Simulation summary

CaCo₂O₄ (Pmmn) was studied in a learned potential, quasi-harmonic to first order, on a structure that the potential relaxed and DFT didn't, where its thermal expansion along c at 300 K by a learned potential equals 5.1 10⁻⁶/K. Sm₂WSiO₈ (I-4m2) was studied in a learned potential, quasi-harmonic to first order, on a structure that the potential relaxed and DFT didn't, where its thermal expansion along c at 300 K by a learned potential equals 7.7 10⁻⁶/K. Fe₃TiO₆ (P1) was studied in PET-OMat, quasi-harmonic to first order, on a structure that the potential relaxed and DFT didn't, where its thermal expansion along c at 300 K by a learned potential equals 15.1 10⁻⁶/K. Within a learned potential, quasi-harmonic to first order, on a structure that the potential relaxed and DFT didn't, Co₂TiGa (Fm-3m) is found to have a thermal expansion along c at 300 K by a learned potential of 9.3 10⁻⁶/K. Within a learned potential, quasi-harmonic to first order, on a structure that the potential relaxed and DFT didn't, B3 magnesium selenide is found to have a thermal expansion along c at 300 K by a learned potential of 5.4 10⁻⁶/K. In experiments on SmVO4 (I41/amd), the linear thermal expansion coefficient is 10.29 10⁻⁶/K (powder, along c, 303 to 1173 K, high-temperature X-ray diffraction). tetragonal samarium vanadate (I4₁/amd) was studied in a learned potential, quasi-harmonic to first order, on a structure that the potential relaxed and DFT didn't, where its thermal expansion along c at 300 K by a learned potential equals 7.1 10⁻⁶/K. Within a learned potential, quasi-harmonic to first order, on a structure that the potential relaxed and DFT didn't, La₂SmV₃O₁₂ (I4₁/amd) is found to have a thermal expansion along c at 300 K by a learned potential of 6.5 10⁻⁶/K. Within PET-OMat, quasi-harmonic to first order, on a structure that the potential relaxed and DFT didn't, Lu₂HfO₅ (Cmcm) is found to have a thermal expansion along c at 300 K by a learned potential of 2.0 10⁻⁶/K.